DFT results

crystal, space group, case, method, remark, result, measured
Ta6CAsN4, Pm, +1% uniaxial strain along [100], PBE, -, calculated VBM–CBM gap 0.00 eV, -
Mg₂N₄SiSn, I4̄, -2% equibiaxial strain in (001), PET-OMAD-S (machine-learned potential), -, atomic volume 12.1 Å^3/atom, -
BaCuO2, Pmma, -, MACE-MPA-0 (machine-learned potential), -, incompressibility 83 GPa, BaCuO2 (Im-3m): bulk modulus 114 GPa
Ti2SiGe, Pmmm, at 10 GPa, PBEsol, -, length of lattice vector a 3.568 angstrom; unit cell dimension b 3.726 angstrom; unit-cell parameter c 4.176 angstrom; density 5.876 g/cm3; mean distance to the closest neighbouring atom 2.580 angstrom; min. Ti–1NN distance 2.580 angstrom, -
wurtzite InP, P63mc, -, PBE, -, directionally averaged hole effective mass (harmonic mean) 0.125 m0, "InP (P63mc): hole mass 0.25 m_e (nanostructure, in the basal plane, magneto-photoluminescence up to 29 T)"
BaHf₂O₆Pb, Amm2, -, MACE-MPA-0+D3(BJ) (machine-learned potential), without LO-TO splitting, highest phonon wavenumber at q = 0 (without LO–TO splitting) 735 cm^-1, -
orthorhombic PdSe₂, -, -, r2SCAN, -, DOS near E_F (about ±0.4 eV) 0.575 states/eV per atom, -
ordered Ge₀.₂₅Si₀.₇₅, P2/m, -1% axial strain in the [100] direction, PBE, -, atomic volume 21.1 Å^3/atom, -
Fe₃Pt₂, P4/mmm, NSP calculation, PBEsol, -, DOS near E_F (about ±0.4 eV) 1.827 states/eV per atom; energy relative to the ferromagnetically initialized state 358.5 meV per Fe atom, -
Ge₇Si₅Sn₂, Imm2, "Imm2 configuration, 43% heteroatomic pairs", r²SCAN+rVV10, -, total energy with respect to the Imm2 configuration with 29% unlike-atom pairs 0.837 meV per atom, -
Sn2SSe, Amm2, -, PET-OMAD-S (machine-learned potential), doubtful: it includes the strain energy of another functional's geometry, ΔE_f -0.45 eV/atom, -
Al₂GaInS₆, R3, +2.4% equibiaxial strain in (112̄0), LDA, -, length of lattice vector a 6.225 angstrom; unit-cell parameter c 16.93 angstrom; density 3.862 g/cm3; mean distance to the closest neighbouring atom 2.392 angstrom; min. Al–1NN distance 2.355 angstrom; largest Al–ligand distance in the first coordination shell 2.511 angstrom, -
Cd3ZnSe4, Pm, -, MS2, doubtful: it includes the strain energy of another functional's geometry, ΔE_f -0.59 eV/atom, -
O₅PbW, Pm, in the unit cell of HfWO₅, PBE0, -, calculated VBM–CBM gap 3.45 eV, -
IInMgSe₂, P2/m, -, PBE, -, atomic volume 30.2 Å^3/atom, -
La₂LuO₆Sc, P3m1, -, PBE, -, atomic volume 14.5 Å^3/atom, -
CRe₂SiY, Cmcm, "+1.2% shear, axes [010] and [001]", PET-OMat-S (machine-learned potential), -, energy difference ΔE with respect to the unstrained lattice 0.476 meV per atom; shear stress component 0.799 GPa, -
CuAlCr2Se6, R3, -, PBEsol, -, density 5.855 g/cm3; mean distance to the closest neighbouring atom 2.477 angstrom; length of lattice vector a 6.240 angstrom; unit-cell parameter c 16.87 angstrom; average distance from the Se site to its 3 nearest neighbors 2.493 angstrom, -
Fe₃RuSi₄, R3, +0.5% equibiaxial strain in (0001), GW (G0W0 from PBE), "doubtful: the k-points may have missed a band edge, or a crossing of bands", calculated VBM–CBM gap 0.18 eV, -
MoSTe, R3m, "+3% equibiaxial strain in (0001), other strain components zero", PBE+D3(BJ), -, energy difference ΔE with respect to the unstrained lattice 22.80 meV per atom; mean in-plane stress σ_∥ (positive = tensile) 5.865 GPa, -
4H-CGe, P6₃mc, "+2% equibiaxial strain in (0001), other strain components zero", r2SCAN, -, mean distance to the closest neighbouring atom 1.993 angstrom; min. C–1NN distance 1.987 angstrom; largest C–ligand distance in the first coordination shell 2.010 angstrom, -
Al₂GaSb₄Sc, Cm, -, PET-MAD-S 1.6 (machine-learned potential), without LO-TO splitting, highest phonon wavenumber at q = 0 (without LO–TO splitting) 308 cm^-1, -
B2 MnNi, -, -, r2SCAN, -, DOS near E_F (about ±0.2 eV) 0.541 states/eV per atom; mean magnitude of the group velocity on the Fermi surface 4.277 10⁵ m/s; near-E_F spin polarization -41.60 %; max. atomic spin moment m_s 3.845 μ_B, -
AgCu₃O₂, Cmce, -2% equibiaxial strain in (001), LDA, -, atomic volume 13.2 Å^3/atom, -
ordered CdSe₀.₅Te₀.₅, P3m1, +2.4% equibiaxial strain in (0001), LDA, -, energy difference ΔE with respect to the unstrained lattice 8.408 meV per atom; mean in-plane stress σ_∥ (positive = tensile) 1.932 GPa, -
SnSeTe, P3m1, -, PBE+D3(BJ), -, incompressibility 56 GPa, -
TaNb2C3, C2/m, -, r2SCAN, -, "density 9.965 g/cm3; mean distance to the closest neighbouring atom 2.233 angstrom; length of lattice vector a 11.98 angstrom; unit cell dimension b 3.107 angstrom; unit-cell parameter c 7.590 angstrom; ∠(a, c) of the conventional cell 108.1 °", -
Ge₂NbTi, Cmmm, -, PET-OMAD-S (machine-learned potential), -, softest optical mode frequency at q = 0 (negative if unstable) -32.57 cm^-1, -
NbRuCoNi, Pmmm, -, PBEsol, -, net magnetization 0.21 μB/atom, -
O₅Ta₂, Pmmn, +2.25% equibiaxial strain in (001), HSE06, doubtful: it includes the strain energy of another functional's geometry, energy difference ΔE with respect to the unstrained lattice 24.24 meV per atom, -
TaNbO5, P2/m, -, HSE06, -, calculated minimum vertical band gap 3.456 eV, -
CdI₄Pb, P3m1, -, LDA, -, directionally averaged hole effective mass (harmonic mean) 0.943 m0; polycrystalline shear modulus in the Voigt-Reuss-Hill approximation 8.62 GPa; Young's modulus E in the Hill approximation 22.34 GPa; second-order elastic constant C11 38.07 GPa; second-order elastic constant C12 15.38 GPa, -